Simulation summary

Calculations on Cr3B4 (space group Immm) (biaxial ε∥ = +1.5%, (100) plane) with PBEsol yield a length of lattice vector a of 2.858 angstrom, a lattice parameter b of 2.967 angstrom, a lattice parameter c of 13.13 angstrom, a ρ of 5.941 g/cm³, an average nearest-neighbor distance ⟨dNN⟩ of 1.931 angstrom and a minimum first-shell coordination distance d_min of B of 1.743 angstrom. Experiment gives Cr3B4 (Immm) a = 2.952, b = 2.986, c = 13.02 Å (diffraction, on the paper's own axes). Experiment gives unstrained Cr3B4 (orthorhombic, D7b type, Immm) a density of 5.8 g/cm³ (calculated from lattice constants).
With PBE+D3(BJ), we obtain for Sn2SSe3 (space group C2/m) (biaxial ε∥ = -2%, (100) plane) a length of lattice vector a of 25.18 angstrom, a lattice parameter b of 3.725 angstrom, a lattice parameter c of 6.442 angstrom, a ρ of 5.757 g/cm³, an average nearest-neighbor distance ⟨dNN⟩ of 2.661 angstrom and a minimum first-shell coordination distance d_min of Se of 2.694 angstrom.